Simulation summary

PBE predicts that orthorhombic Ta₂TiIrO₈ (Imm2) has an atomic volume of 11.6 Å³/atom. PBEsol gives In2PbP2 (Cmcm) (remark: doubtful: the k-mesh, or the interpolation on it, may be too coarse) a N(E) within ~0.2 eV of E_F of 0.298 states/eV per atom. AM05 gives h-magnesium monoxide (P6₃/mmc) (uniaxially strained by +2.25% along [0001], zero transverse strain) a strain energy of 4.042 meV atom⁻¹ and a uniaxial stress (tension positive) of 4.884 GPa. BLYP predicts that trigonal CaMn₂Sb₂ (P3̄m1) ((0001) in-plane biaxial strain of -2.4%) has a magnetic moment of 0.00 μ_B/atom. PBEsol gives α-trimagnesium diantimonide ((101̄0) in-plane biaxial strain of -3%, no out-of-plane cell relaxation) (remark: without LO-TO splitting) a highest-frequency Γ mode without LO–TO splitting of 261 cm^-1. LDA gives H2CoO2 (P-3m1) a calculated electronic band gap of 0.00 eV. SevenNet-l3i5+D3(BJ) (machine-learned potential) gives tetragonal RbH₈InN₄ (P4/n) a c44 of 8.43 GPa, an isotropic Poisson ratio (VRH) of 0.269, a polycrystalline P-wave velocity of 3.115 km s⁻¹, a v_t (polycrystal) of 1.751 km s⁻¹ and a Debye temperature Θ_D from the average sound velocity of 259.8 K. LDA predicts that a 2D form of Ga₂BiSbSe₃Te₃ (remark: doubtful) has an electron affinity of 4.90 eV. PBEsol gives L12 LaPb₃ (Pm3̄m) ((001) in-plane biaxial strain of -2%) (remark: doubtful) a mean Fermi velocity ⟨v_F⟩ of 5.459 10⁵ m/s and a strain energy of 4.344 meV atom⁻¹. PBEsol predicts that IrRhCo2 (Cm) (+1% uniaxial strain along [010]) has a N(E) within ~0.2 eV of E_F of 1.439 states/eV per atom, a mean Fermi velocity ⟨v_F⟩ of 3.054 10⁵ m/s, a spin polarisation of the electronic states near the Fermi level of -5.54 %, a maximum atom-resolved spin moment of 1.222 μB, a strain energy of 1.451 meV atom⁻¹ and a uniaxial stress (tension positive) of 3.913 GPa. PET-MAD-S 1.6 (machine-learned potential) gives a 2D form of ordered Cd₀.₅Zn₀.₅Cl₂ (biaxially strained in plane by +3%) a strain energy of 10.61 meV atom⁻¹ and an average in-plane stress σ_2D (+ tensile, − compressive) of 1.346 N/m. PBE gives TaC (P3m1) (at 4.5 GPa) (remark: doubtful) a cell length c of 13.37 Å. r²SCAN gives monoclinic TiVO₄ (P2₁/c) ((001) in-plane biaxial strain of -1.5%, no out-of-plane cell relaxation) a mean nearest-neighbour (NN) spacing of 1.896 Å, a shortest O–neighbor distance in the first coordination shell of 1.872 Å and a largest O–ligand distance in the first coordination shell of 1.962 Å. MACE-MPA-0+D3(BJ) (machine-learned potential) gives CdAl2SiO6 (P-3m1) a lowest optical phonon frequency at Γ (imaginary shown as negative) of 59.94 cm^-1. PBE gives Mg2CdZnSe4 (Pm) (-2% uniaxial strain along [100]) a strain energy of 2.062 meV atom⁻¹ and a uniaxial stress (tension positive) of -1.217 GPa. PET-OMAD-S (machine-learned potential) predicts that hexagonal Ta₂Al₃C₄ (P6₃/mmc) has an atomic volume of 11.0 Å³/atom. GFN1-xTB (tight binding) gives trigonal molybdenum sulfoselenide (P3̄m1) ((0001) in-plane biaxial strain of +0.8%) (remark: doubtful: it relaxed to a cell whose proportions differ from the given one's by over 8%) a directional harmonic mean hole mass ⟨1/m_h*⟩⁻¹ of 1.310 m_e, a strain energy of 1.281 meV atom⁻¹ and a mean biaxial stress (tension positive) of 1.328 GPa. In the lab, BaCu2Se2 (I4/mmm) shows a = 4.04, c = 13.185 Å (diffraction). PBE predicts that BaCu2Se2 (I4/mmm) has an a of 4.086 Å, a cell length c of 13.22 Å, a volumetric mass density of 6.357 g/cm^3 and a mean nearest-neighbour (NN) spacing of 2.707 Å. GFN1-xTB (tight binding) predicts that rhombohedral ordered Ge₀.₂₅Si₀.₇₅ (R3m) ((0001) in-plane biaxial strain of -2%) has a strain energy of 10.21 meV atom⁻¹ and a mean biaxial stress (tension positive) of -3.723 GPa. PBE+U predicts that trigonal LiCdNiF₆ (P3̄1c) has a magnetic moment of 0.00 μ_B/atom. r²SCAN gives tetragonal Ba₂CoSi₂O₇ (FM state) a maximum atom-resolved spin moment of 2.659 μB. PBE0@PBE gives orthorhombic anhydrous magnesium sulfate (Cmcm) (under uniaxial strain of -1.5% in the [010] direction) a calculated electronic band gap of 8.74 eV. Experimentally, unstrained Sb2SeTe2 (rhombohedral tetradymite-type, R-3m) has a highest zone-centre phonon of 168 cm⁻¹ (300 K, polarised micro-Raman). LDA gives tetradymite-type Sb₂SeTe₂ (R3̄m) (under uniaxial strain of +1.2% in the [0001] direction) (remark: without LO-TO splitting) a highest-frequency Γ mode without LO–TO splitting of 182 cm^-1. Measurements on unstrained GaN (wurtzite, P63mc) find a = 3.189, c = 5.186 Å (298 K) and a density of 6.1 g/cm³ (300 K). PBEsol gives gallium mononitride (under uniaxial strain of -0.5% in the [0001] direction) an a of 3.186 Å, a cell length c of 5.159 Å, a volumetric mass density of 6.132 g/cm^3, a mean nearest-neighbour (NN) spacing of 1.945 Å, a shortest Ga–neighbor distance in the first coordination shell of 1.945 Å and a largest Ga–ligand distance in the first coordination shell of 1.948 Å.